| formula | symmetry | system | functional | remark | result | observed |
|---|---|---|---|---|---|---|
| rhombohedral LaAlO3 | - | under uniaxial strain of -1.2% in the [1-100] direction | HSE06+BSE | - | real part of the complex refractive index at 589 nm with excitonic effects 2.153 | unstrained LaAlO3 (R-3c): refractive index = 2 (at 1240 nm, spectroscopic ellipsometry) |
| HgGaAsS | R3m | - | PET-MAD-S 1.6 (machine-learned potential) | - | B_0 59 GPa | - |
| Ca4YScSe6 | C2/m | - | r2SCAN meta-GGA | - | density 4.348 g/cm3; ⟨d_NN⟩ 2.855 Å; unit-cell edge length a 7.099 Å; b 12.36 Å; c 7.098 Å; angle β between the conventional lattice vectors a and c 109.7 degrees | - |
| Ca4PNBr2 | P2/m | - | PET-OMAD-S (machine-learned potential) | - | lowest q = 0 optical phonon frequency ν_opt (minus sign if imaginary) 62.14 cm⁻¹ | - |
| D019 MoIr3 | - | - | vdW-DF-C09 | doubtful | DOS within ~0.2 eV of E_F 0.684 states/eV per atom | - |
| Sr4Sc4In3Ga | I4mm | - | DFT (PBEsol) | without LO-TO splitting | highest-frequency Γ mode without LO–TO splitting 223 cm⁻¹ | - |
| SrZnO2 | R-3m | P = 12 GPa | PBEsol+D3(BJ)+U | - | atomic volume 15.3 Å^3/atom | SrZnO2 (Pnma) at ambient pressure: volume = 13.90 Å³/atom (diffraction) |
| RbYS2 | P63/mmc | biaxially strained by +2.25% in the (10-10) plane, cell otherwise fixed | HSE06+BSE | - | E_b (lowest direct exciton) 0.623 eV; energy of the first bright exciton 3.434 eV; real part of the complex refractive index at 589 nm with excitonic effects 2.367 | - |
| Ga2GeSe | I-42d | P = 8 GPa | revM06 | - | computed energy band gap 3.11 eV | - |
| SrRu2Ga3 | P6/mmm | - | HSE06 hybrid DFT | without LO-TO splitting | highest-frequency Γ mode without LO–TO splitting 249 cm⁻¹ | - |
| post-perovskite CaSnO3 | - | under uniaxial strain of -1% in the [100] direction | r2SCAN meta-GGA | without LO-TO splitting | highest-frequency Γ mode without LO–TO splitting 695 cm⁻¹ | - |
| Mg2Zn3STe4 | R3m | biaxially strained by +1.5% in the (11-20) plane, cell otherwise fixed | r2SCAN meta-GGA | - | strain-induced change in total energy 4.378 meV/atom; average in-plane stress (σ_xx + σ_yy)/2 (tensile > 0) 1.599 GPa | - |
| HfMoGe | Pnma | under uniaxial strain of +1.5% in the [010] direction | SevenNet-l3i5 (machine-learned potential) | - | atomic volume 17.4 Å^3/atom | - |
| AuHg2GaS4 | I-42m | - | HSE06 hybrid DFT | - | computed energy band gap 0.56 eV | - |
| Li2CdSiSe4 | I-4 | - | r2SCAN meta-GGA | - | lowest q = 0 optical phonon frequency ν_opt (minus sign if imaginary) 59.14 cm⁻¹; mean electronic dielectric constant ε_∞ 4.974; direction-averaged n(0) 2.230; refractive index difference n_e − n_o 0.072 | - |
| Cu2HgSiSTeSe2 | Cm | - | HSE06 hybrid DFT | - | electron effective mass 0.13 m_e | - |